| Compound | Symmetry | System | Functional | Remark | Average volume per atom [Å³ per atom] | expt. |
|---|---|---|---|---|---|---|
| TaIrSi | F-43m | -1.5% (001) biaxial strain | PBEsol | - | 16.9 | unstrained TaIrSi (Pnma): volume = 14.64 Å³/atom (diffraction) |
| Hf2TiAlC4 | Pmmm | - | LDA | - | 11.0 | - |
| NiRhCu8 | P2/m | - | r²SCAN | - | 11.6 | - |
| ordered PtSe0.5S1.5 | P-3m1 | - | rev-vdW-DF2 | - | 19.5 | - |
| Sn3PbS3Se | Cm | - | PBEsol | - | 24.8 | - |
| NbMo5PtCu | Pmm2 | - | PBEsol | - | 15.1 | - |
| ZrSi2 | I4/mmm | - | WC | - | 16.3 | ZrSi2 (Cmcm): volume = 16.79 Å³/atom (diffraction) |
| KLa2NbO6 | C2/m | -1% biaxial strain in the (001) plane | PET-MAD-S 1.6 (machine-learned potential) | - | 15.6 | - |
| MgPt2Zn3 | P6/mmm | - | LDA | - | 15.4 | - |
| Sr2Ca2Zn2Bi3As | Cm | - | PBEsol | - | 28.7 | - |
| ordered Mg0.75Zn0.25O | Cmmm | - | SCAN+rVV10 | - | 9.3 | - |
| ZnSiPAs | Cc | - | r²SCAN | - | 20.1 | - |
| hexagonal Co3N | - | - | HISS | doubtful: the cell isn't fully relaxed | 10.8 | - |
| HfRuTiSi2 | I-4m2 | - | r²SCAN | - | 15.7 | - |
| CsLiTe | Pnma | - | r2SCAN+SOC | - | 40.2 | - |
| MoCl6 | P-31m | - | LDA | - | 21.7 | - |
| HfZr2Cu | P4/mmm | +1.6% biaxial strain in the (001) plane | LDA | - | 18.9 | - |
| CsNaLiTaS4 | I-4 | P = 1 GPa | AM05 | - | 26.7 | - |
| TiRhCu2 | P4/nmm | - | LDA | - | 12.7 | - |
| Mg2YLu2In | P3m1 | - | HSE06 | - | 26.0 | - |
| CoPdNi4 | F-43m | - | MACE-MPA-0 (machine-learned potential) | - | 12.2 | - |
| FrCs3I4 | Cmmm | - | PET-MAD-S 1.6 (machine-learned potential) | - | 60.5 | - |
| ordered AuBr0.5I0.5 | P-42_1m | P = 1 GPa | r2SCAN+D3(BJ) | - | 28.5 | - |
| BaHfAs2 | R-3m | - | HSE06 | - | 26.6 | - |